First-principles data

## PbGeO3–NaSbO3 heterointerface, strained to CaTiO3 (001)
a dielectric-dependent hybrid with spin–orbit coupling results
VBO (first layer relative to the second layer): 1.87 eV
calculated energy gap of the first layer: 0.847 eV
calculated energy gap of the second layer: 3.93 eV

## MgP2Pd11 (#123), (113) surface
r²SCAN results
E_surf: 1.46 J/m2

## film of Ru7B3(11-20) on RbCl(110)
r2SCAN+rVV10 results
remark: this method failed a lab check: work of separation
work of interfacial separation: 0.724 J/m2

## Er2Ir3Mg (#123), (111) surface
r²SCAN results
electron work function: 3.79 eV

## vertical WSSe/W0.25Mo0.75S2 heterostructure of monolayers
r2SCAN+rVV10 with HSE06 band edges results
remark: this method failed a lab check: barrier for holes
VBO (bottom layer relative to the top layer): -0.882 eV

## film of NaCl(100) on hexagonal BN(0001)
r2SCAN+rVV10 results
work of interfacial separation: 0.240 J/m2
d_min (film–substrate): 3.39 Å
interface dipole Δ: 0.261 eV

## Fm-3m CaO(100) on P4/nmm SnO(001)
r2SCAN+rVV10 with HSE06 band edges results
VBO (film relative to the substrate): -1.24 eV
CBO (film relative to the substrate): 3.83 eV

## NNb (#187)
r²SCAN results
G: 218 GPa
Young's modulus: 537 GPa
lab value: NNb (hexagonal epsilon, P63/mmc): Young's modulus = 510 GPa (ceramic, 300 K, ultrasonic measurements); NNb (hexagonal epsilon-NNb, P63/mmc): shear modulus = 200.5 GPa (ceramic, 300 K, ultrasonic interferometry)

## rock salt-type NbN(001) covered by Ni(001)
r2SCAN+rVV10 results
work of separation (WoS): 3.01 J/m2
work of adhesion (limited to the metal's work of cohesion): 3.01 J/m2
wetting angle: 88.0 deg
equilibrium interface separation d_eq: 2.01 Å

## Be2Ni3Zr (#65), (131) surface, NM calculation
LDA results
E_surf: 2.54 J/m2

## Cmce Ga(111) on F-43m BeSe(110)
r2SCAN+rVV10 results
remark: this method failed a lab check: work of separation
work of interfacial separation: 0.540 J/m2

## BeZn2P2 (I41/amd)
r²SCAN results
misfit strain for the best symmetry-preserving match to Si(001): 0.3 %
minimum matching area on Si(001) within 2% lattice mismatch: 59 Å²
misfit strain ε on Si(001) (optimal simple match with symmetry preserved): 0.3 %
misfit strain for the best simple lattice match to Si(001): 0.3 %

## Cd3Zn13O2S14 (P-4m2)
r²SCAN results
volume: 19.4 Å3/atom

## film of Pt(100) on SmSF(001)
r2SCAN+rVV10 results
remark: this method failed a lab check: work of separation
work of interfacial separation: 2.23 J/m2

## film of LiH(100) on BaSrTi2O6(110) [perovskite (100)]
r2SCAN+rVV10 results
work of interfacial separation: 1.51 J/m2
d_min (film–substrate): 1.96 Å
interface dipole Δ: -0.230 eV

## film of WC(11-20) on CoSi2(111)
r2SCAN+rVV10 results
work of interfacial separation: 3.67 J/m2
d_min (film–substrate): 1.85 Å
contact potential difference (CPD): -0.485 eV

## film of YH2(110) on hexagonal GaN(11-20), coincidence cell 3
r2SCAN+rVV10 results
d_min (film–substrate): 1.71 Å
interface dipole Δ: -2.43 eV

## film of MgAl2O4(110) on rhombohedral BaTiO3(11-20)
r2SCAN+rVV10 results
work of interfacial separation: 2.71 J/m2
d_min (film–substrate): 1.84 Å
interface dipole Δ: 0.502 eV

## LaCuO3 (Pbcm)
r2SCAN+U results
enthalpy of formation: -2.26 eV per atom

## GaP
r²SCAN results
G: 58 GPa
Young's modulus: 142 GPa
lab value: shear modulus = 56 GPa (polycrystal, 298 K), Young's modulus = 142 GPa

## film of MgF2(100) on Ge2ON2(110)
r2SCAN+rVV10 results
work of interfacial separation: 0.816 J/m2
d_min (film–substrate): 1.80 Å
interface dipole Δ: -0.667 eV

## LiCl(100)/BaWO4(101) interface, coincidence cell 2
r2SCAN+rVV10 with HSE06 band edges results
VBO (film relative to the substrate): 0.348 eV
CBO (film relative to the substrate): 2.02 eV

## film of NiO(100) on monoclinic Al2O3(100)
r2SCAN+rVV10 results
work of interfacial separation: 2.19 J/m2
d_min (film–substrate): 1.93 Å
interface dipole Δ: -0.477 eV

## ZnS(110)/α-FeSi2 interface
r2SCAN with HSE06 band edges results
remark: this method failed a lab check: a barrier's change between two contacts on one III–V crystal; this method failed a lab check: a barrier's change between two nitrides or other such compounds on Si or Ge
barrier height Φ_Bn: 1.58 eV
barrier height Φ_Bp: 1.78 eV

## film of ZrSi2(010) on 4H SiC(11-20)
r2SCAN+rVV10 results
remark: this method failed a lab check: work of separation
work of interfacial separation: 3.80 J/m2

## TaN(10-10) (P-62m)/InF3(0001) interface
r2SCAN+rVV10 with HSE06 band edges results
remark: this method failed a lab check: a barrier's change between two metals on one substrate
barrier height Φ_Bn: 0.275 eV
barrier height Φ_Bp: 6.16 eV

## film of tetragonal ZrO2(101) on InSiTe3(0001)
r2SCAN+rVV10 results
work of interfacial separation: 0.322 J/m2
d_min (film–substrate): 3.23 Å
interface dipole Δ: 0.612 eV

## film of Fe(111) on Li2Te(111)
r2SCAN+rVV10 results
remark: this method failed a lab check: work of separation
work of interfacial separation: 1.03 J/m2

## PbF2(111)/SbI3(0001) interface
r2SCAN+rVV10 with HSE06 band edges results
VBO (film relative to the substrate): -0.849 eV
CBO (film relative to the substrate): 2.39 eV

## In3Pt10Sn3 (#160)
r²SCAN results
compression modulus: 149 GPa

## Hf4In3O12 (#146)
r²SCAN results
magnetic moment: 0.00 μB/atom

## Fm-3m NaI(100) on P63mc BeO(11-20)
r2SCAN+rVV10 results
work of interfacial separation: 0.262 J/m2
d_min (film–substrate): 2.96 Å
interface dipole Δ: -0.0295 eV